crystal & symmetry & case & measured & method & net magnetization [μB/atom] \\
\hline
FePtNi & Imm2 & in the FeCoNi lattice & - & DFT (PBEsol) & 0.96 \\
NiAs$_{2}$O$_{6}$ & P$\bar{3}$1m & - & - & WC & 0.22 \\
CoNiIn & P3m1 & - & - & rSCAN & 0.56 \\
NaMnVF6 & P42nm & +1% biaxial strain in the (001) plane & - & DFT-LDA & 0.78 \\
monoclinic triiron tetraselenide & - & moments aligned ferromagnetically & Fe3Se4 (C2/m): saturation moment per atom = 0.1286 μB (powder, experimental value quoted from Lambert-Andron 1969) & r2SCAN meta-GGA & 0.98 \\
CrTaO2S2 & Cmmm & - & - & DFT (PBE) & 0.47 \\
MnCo7 & P4/mmm & +1.5% uniaxial strain along [100] & - & DFT (PBEsol) & 1.36 \\
CaNi$_{2}$P$_{2}$O$_{8}$ & P$\bar{3}$ & - & - & PBE+U & 0.00 \\
NaV$_{3}$S$_{2}$O$_{14}$ & R32 & - & - & r2SCAN meta-GGA & 0.00 \\
Cr$_{4}$MnFeB$_{4}$ & P4/m & +1.5% uniaxial strain parallel to [001] & - & DFT (PBEsol) & 0.33 \\
KLaVO$_{4}$ & Pbcm & - & - & r2SCAN meta-GGA & 0.00 \\
BiVS$_{4}$ & P$\bar{6}$m2 & - & - & PBE+D3(BJ) & 0.13 \\
CoNi$_{2}$Si & Fm$\bar{3}$m & - & - & DFT (PBE) & 0.30 \\
MnFe$_{2}$Pt$_{4}$Ni$_{5}$ & Pmmm & ε = +2% along [100], all other strain components zero & - & DFT (PBEsol) & 1.19 \\
copper cobalt tin selenide & Fmm2 & at 4.5 GPa & - & r2SCAN meta-GGA & 0.00 \\
L10 iron platinum & P4/mmm & - & net moment = 1.7 μB/atom & SCAN & 1.78 \\
MnFe$_{3}$ & P4/mmm & -1% isotropic strain within the (110) plane & - & RPBE & 1.92 \\
Mn$_{5}$Pd$_{10}$In$_{4}$Sb & R$\bar{3}$m & - & - & DFT (PBE) & 1.06 \\
Fe4Ni & Fmmm & +1% biaxial strain in the (001) plane & unstrained Fe0.8Ni0.2 (alloy): saturation moment per atom = 2.22 μB & DFT (PBEsol) & 1.93 \\
CuZrWO6 & P42nm & - & - & DFT (PBE) & 0.11 \\
B2 CoTi & - & - & - & DFT-LDA & 0.00 \\
GdAs$_{2}$AlO$_{6}$ & R3 & at 7.5 GPa & - & DFT (PBEsol) & 0.70 \\
Sr$_{3}$HfVO$_{7}$ & I4mm & - & - & DFT (PBE) & 0.08 \\
Re$_{2}$S$_{3}$Te & P3m1 & - & - & DFT (PBE) & 0.09 \\